DFT results

compound & space group & system & lab value & method & remark & average electron effective mass [m0] \\
\hline
CdAs2 & I4122 & (100) plane strained biaxially by -0.8% & unstrained CdAs2 (I4122): electron mass = 0.2 m_e & PBEsol & doubtful: the gap is so narrow that the bands may be inverted & 0.09 \\
brownmillerite-type Sr2In2O5 & - & (100) plane strained biaxially by +1.6% & - & PBEsol & - & 0.29 \\
CdClI & C2/m & - & - & HSE06+D3(BJ) & - & 0.29 \\
C12H4F4Cl2Se2 & P-1 & -1.5% uniaxial strain along [010], other dimensions held & - & r2SCAN+D3(BJ) & doubtful & 4.36 \\
C2H4Sb4 & Cc & - & - & r2SCAN+D3(BJ) & - & 0.51 \\
NaBiTi2O6 & R3 & - & - & r2SCAN & - & 1.46 \\
N-Nb2O5 & - & (001) plane strained biaxially by -1.2% & Nb2O5 (α): electron mass = 4 m_e (oxygen-deficient, n-type, Seebeck effect) & HSE06 & - & 0.70 \\
Cs2PbZn2S4 & C2/m & +1.6% biaxial strain parallel to (001), zero out-of-plane strain & - & r2SCAN & - & 0.51 \\
C13H10N4Te5 & C2 & - & - & r2SCAN+D4+SOC & doubtful & 2.72 \\
In2AlPAs2 & Pm & ε_[001] = -1%, uniaxial & - & r2SCAN & - & 0.08 \\
CdIn2S4 & R-3m & - & CdIn2S4 (Fd-3m): electron mass = 0.3 m_e (density-of-states, Seebeck effect) & HSE06+D3 & - & 0.33 \\
Sc4In3N7 & I4/mmm & (001) plane strained biaxially by +0.5% & - & PBEsol & - & 0.29 \\
In2Hf2O7 & C2/m & - & - & r2SCAN+rVV10 & - & 0.45 \\
BeTe & F-43m & +0.8% biaxial strain in the (111) plane & - & HSE06 & - & 0.35 \\
K8NaLi3As4 & Imm2 & on the lattice of K8NaLi3P4 & - & PBEsol & - & 0.14 \\
BeCdHgS3 & Cm & - & - & GLLB-SC & - & 0.20 \\
K4HClBr2 & P2/m & - & - & HSE06 & doubtful & 0.81 \\
Ga5Al3TeSe7 & P3m1 & (0001) plane strained biaxially by -0.75% & - & r2SCAN+D3(BJ) & - & 0.53 \\
Mo4Te5S3 & Cm & - & - & HSE06 & doubtful & 0.61 \\
SrGeCl6 & Fm-3m & - & - & rev-vdW-DF2 & - & 0.45 \\
PF4 & P1 & using the AsF4 cell parameters & - & vdW-DF-C09 & - & 1.86 \\
YAu2Cu3O6 & C2/m & - & - & PBEsol & - & 1.51 \\
ZrPtS4 & P2/m & ε_[001] = +0.5%, uniaxial & - & r2SCAN+D3(BJ) & - & 0.45 \\
zincblende CdSe & F-43m & (110) plane strained biaxially by +2.4% & CdSe (F-43m): electron mass = 0.119 m_e (film, doped, 10.5 nm, 4.2 K, cyclotron resonance) & AM05 & - & 0.05 \\